First-principles data

1. calciotantite (CaTa₄O₁₁): hybrid DFT (HSE06) calculated smallest direct gap 5.22 eV, calculated fundamental gap including spin–orbit effects 4.93 eV [experiment: band gap = 4.5 eV (optical transmission)]
2. Cu₂BeSiTe₄ (space group I4̄2m, #121): hybrid DFT (HSE06) calculated smallest direct gap 1.06 eV
3. PbZn₁₅Ti₁₆O₄₈ (space group R3, #146): HSEsol enthalpy of formation -2.56 eV per atom
4. Sc₂O₃ (0001) surface (space group R3̄c, #167), on: cation: DFT (r2SCAN) (remark: with the H2O split) H₂O adsorption energy at a metal or metalloid cation site -1.57 eV, adsorption energy difference (H₂O minus NH₃) at a metal or metalloid cation site -0.18 eV
5. Pd2Se3 (space group Pmmn): optB86b-vdW atomic volume 23.7 Å³/atom
6. C40 CrSi₂ (space group P6₂22, #180): DFT-LDA enthalpy of formation -0.46 eV per atom [experiment: formation enthalpy = -100.4 kJ/mol (C40, 298 K)]
7. Ca2Pd3AuSi4 (space group P-4m2), (101) surface: DFT (r2SCAN) γ_surf 1.17 J m-2
8. Zn₂SiSe₄ (space group I4̄, #82), neutral V_{Zn} defect: r2SCAN+rVV10 vacancy-induced change in total magnetic moment 2 Bohr magnetons
9. AgZn₂InS₄ (110) surface (space group I4̄, #82), slab: large: the study of adsorption in HSE06+D4 (starting from r2SCAN's structures) E_ads of CO (HSE06+D4) -0.66 eV
10. C40 TiSi₂ (101̄1) surface: DFT (r2SCAN) (remark: on (10−11), next to Si) r2SCAN NH₃* dissociation barrier 1.21 eV, energy barrier for dissociating gaseous NH₃ on the surface (r²SCAN) 0.29 eV, energy of the NH₃ dissociation transition state with the r2SCAN functional 0.295 eV
11. Ca₃Ni₈In₄ (space group P6₃mc, #186): r2SCAN+rVV10 mass density 6.87 g cm⁻³, ΔE vs. competing phases 10 meV/atom, E_coh 4.03 eV per atom, N(EF) 0.64 per eV per atom
12. Bi₄GeSe₇ (space group P3̄m1, #164), Znᵢ defect: a hydrogen-like model (on r2SCAN+rVV10's band mass) (remark: a hydrogen-like estimate) donor level below the CBM 0.00 eV, min(ET − EV, EC − ET) for the deepest defect level 0.00 eV